First-principles data

Y2Mn2O7 (Fd-3m) by PBEsol → hole conductivity effective mass (directional harmonic mean) 1.954 m_e, maximum spin magnetic moment on a single atom 2.775 Bohr magnetons
Sr₂CP₂Cl₂ (C2/m, #12), under biaxial strain of -1% in the (001) plane by PBE → hole conductivity effective mass (directional harmonic mean) 0.854 m_e, strain energy per atom 0.596 meV/atom, mean in-plane normal stress in the tension-positive convention -0.315 GPa
InGa₂N₃ (Cm, #8), under biaxial strain of -2% in the (100) plane by PBE → hole conductivity effective mass (directional harmonic mean) 0.214 m_e, strain energy per atom 11.80 meV/atom, mean in-plane normal stress in the tension-positive convention -7.259 GPa
ZrBr4 (P2/c), on the lattice of ZrCl4 by LDA → hole conductivity effective mass (directional harmonic mean) 0.645 m_e
W₃MoS₄Se₄ (P3m1, #156), uniaxial strain ε = +1.2% along [11̄00] by PBE+D3(BJ) → hole conductivity effective mass (directional harmonic mean) 0.794 m_e, strain energy per atom 1.639 meV/atom, uniaxial stress (+ tensile, − compressive) 2.449 GPa
rutile SnO2 (P42/mnm), at 8 GPa by PBE+D3(BJ) → hole conductivity effective mass (directional harmonic mean) 1.395 m_e, elastic stiffness coefficient c11 235.9 GPa, elastic stiffness coefficient c12 222.7 GPa, elastic stiffness coefficient c13 168.0 GPa, elastic stiffness coefficient c33 432.3 GPa, elastic stiffness coefficient c44 93.06 GPa; vs observed: SnO2 (P42/mnm) at ambient pressure: C11 262 GPa (single crystal, ultrasonic pulse superposition), C12 177.2 GPa (single crystal), C13 155.5 GPa (single crystal), C33 449.6 GPa (single crystal), C44 103.1 GPa (single crystal, 300 K)
Ga₃P₂As (Cc, #9) by GLLB-SC → hole conductivity effective mass (directional harmonic mean) 0.207 m_e
InAlP₂ (R3m, #160), constrained to the GaAlP₂ lattice by r²SCAN → hole conductivity effective mass (directional harmonic mean) 0.313 m_e
Sn₉Si₃O₁₆ (C222, #21), under biaxial strain of -3% in the (001) plane by r²SCAN → hole conductivity effective mass (directional harmonic mean) 1.296 m_e, strain energy per atom 16.00 meV/atom, mean in-plane normal stress in the tension-positive convention -6.531 GPa
NbBr₅ (I4/m, #87) by r²SCAN+D3(BJ) → hole conductivity effective mass (directional harmonic mean) 2.016 m_e
21R-SiC by LDA → hole conductivity effective mass (directional harmonic mean) 0.637 m_e; vs observed: SiC (α, P63mc): hole mass 1 m_e (weighted average)
Zr₃TiO₆Se₂ (Pm, #6), 3 GPa by PBE → hole conductivity effective mass (directional harmonic mean) 0.585 m_e
NaSnP (P63mc), +2% biaxial strain in the (10-10) plane by AM05 → hole conductivity effective mass (directional harmonic mean) 0.475 m_e, strain energy per atom 3.601 meV/atom, mean in-plane normal stress in the tension-positive convention 1.254 GPa
TiSnS4 (I-4) by PBEsol → hole conductivity effective mass (directional harmonic mean) 0.767 m_e, isotropic shear modulus μ (Hill approximation) 11.05 GPa, polycrystalline Young's modulus (Hill) 27.49 GPa, elastic stiffness coefficient c11 24.91 GPa, elastic stiffness coefficient c12 7.38 GPa
GaAl3As3Sb (Cm), +4.5% shear strain between [001] and [010] by GLLB-SC → hole conductivity effective mass (directional harmonic mean) 0.230 m_e
CdSnPSb (R3m, #160) by r²SCAN+D3(BJ) (remark: doubtful: the gap is so narrow that the bands may be inverted) → hole conductivity effective mass (directional harmonic mean) 0.086 m_e
fluorite HfO₂ by PBE → hole conductivity effective mass (directional harmonic mean) 0.736 m_e
SnSiC₂ (P6₃mc, #186), uniaxial strain ε = -0.75% along [112̄0] by PBEsol → hole conductivity effective mass (directional harmonic mean) 0.503 m_e, strain energy per atom 0.763 meV/atom, uniaxial stress (+ tensile, − compressive) -2.318 GPa
Li₄PCl (R3̄m, #166), (0001) in-plane biaxial strain of +2%, no out-of-plane cell relaxation by LDA → hole conductivity effective mass (directional harmonic mean) 0.452 m_e, strain energy per atom 3.805 meV/atom, mean in-plane normal stress in the tension-positive convention 1.703 GPa
Ba₂TiSnO₆ (P4/mmm, #123) by PBE (remark: doubtful) → hole conductivity effective mass (directional harmonic mean) 1.164 m_e
CaPbTi₂O₆ (P4/mmm, #123) by rSCAN (remark: doubtful) → hole conductivity effective mass (directional harmonic mean) 1.389 m_e
wurtzite ZnTe (P6₃mc, #186) by PBE → hole conductivity effective mass (directional harmonic mean) 0.215 m_e; vs observed: ZnTe (zincblende, F-43m): hole mass 0.65 m_e
AlIn₂GaO₆ (R3, #146) by PBE (remark: doubtful) → hole conductivity effective mass (directional harmonic mean) 1.991 m_e
ScGaAl₂N₄ (P3m1, #156) by PBE (remark: doubtful) → hole conductivity effective mass (directional harmonic mean) 0.936 m_e
C5Ge3Si2 (Cm) by PBE → hole conductivity effective mass (directional harmonic mean) 0.372 m_e
Ga₂Al₂SbPAs₂ (Aem2, #39), under biaxial strain of -3% in the (010) plane by r²SCAN → hole conductivity effective mass (directional harmonic mean) 0.208 m_e, strain energy per atom 21.63 meV/atom, mean in-plane normal stress in the tension-positive convention -4.962 GPa
SiO2 (P6222) by PBE+D3(BJ) (remark: doubtful) → hole conductivity effective mass (directional harmonic mean) 2.761 m_e
Tl₃AsS₃ (R3m, #160), under biaxial strain of +2% in the (112̄0) plane by PBEsol → hole conductivity effective mass (directional harmonic mean) 0.474 m_e, strain energy per atom 2.219 meV/atom, mean in-plane normal stress in the tension-positive convention 0.709 GPa
LiYNCl (R3m, #160) by WC → hole conductivity effective mass (directional harmonic mean) 1.801 m_e
Pb2SSe (C2/m) by PW91 (remark: doubtful) → hole conductivity effective mass (directional harmonic mean) 0.146 m_e
BaSnO₃ (R32, #155) by PBE+D3 (remark: doubtful) → hole conductivity effective mass (directional harmonic mean) 2.416 m_e
InBr₃ (R3̄c, #167) by revTPSS → hole conductivity effective mass (directional harmonic mean) 0.689 m_e